Crystal; Symmetry; Case; Theory; Remark; Result; lab value
β-K2SO4-type caesium selenate; -; -; diffusion Monte Carlo on cohesion (with LDA's fixed nodes); -; atomisation energy per atom calculated with diffusion QMC 3.75 eV per atom; -
Y2V3O9; P21; -; r²SCAN+U; -; "crystal density 4.94 g/cm3; energy relative to competing phases 108 meV/atom"; -
MnCuCs2Cl6; I4/mmm, #139; -; r2SCAN; -; bulk modulus 24 GPa; -
Ti2ZrC2; R-3m, #166; -; r2SCAN; -; net spin moment 0.0 Bohr magnetons per atom; -
PdNi2Sc6; Immm, #71; -; r2SCAN; -; net spin moment 0.0 Bohr magnetons per atom; -
C6H8N10; P2_1/c, #14; -; r2SCAN; -; r2SCAN electronic dielectric constant 2.96; -
RuY2; Pnma, #62; (010)-oriented surface; r2SCAN; -; work function 2.8 eV; -
Mn3Co2O8; Pmn2_1, #31; (012)-oriented surface; r2SCAN; may be polar; γ_surf 1.3 J m-2; -
MnCu2SiTe4; I-42m, #121; -; r2SCAN; -; "maximum local magnetic moment 4.36 Bohr magnetons; magnetization 0.00 T; E(lowest non-FM order) − E(FM) -8 meV per magnetic atom"; -
GaCo5Mn6; P3m1, #156; -; r2SCAN; -; bulk modulus 161 GPa; -
SrNaAs; P-62m, #189; -; HSE06; -; computed minimum direct band gap 1.55 eV; -
C1b SnPtMn; -; (311)-oriented surface; r2SCAN; -; γ_surf 1.3 J m-2; -
In2Te; P4/nmm, #129; -; r²SCAN+rVV10; -; heat of formation -0.2 eV per atom; In2Te (phase not stated): formation enthalpy = -19 kcal/mol (298 K)
VMgO3; Cmcm, #63; -; r2SCAN; -; mean atomic volume 14 Å³/atom; VMgO3 (Cmmm): volume = 13.88 Å³/atom (diffraction)
CuMoTi2; P4/mmm, #123; -; r2SCAN; -; net spin moment 0.0 Bohr magnetons per atom; -
ZnPtTi6; Pm-3, #200; -; r2SCAN; -; heat of formation -0.4 eV per atom; -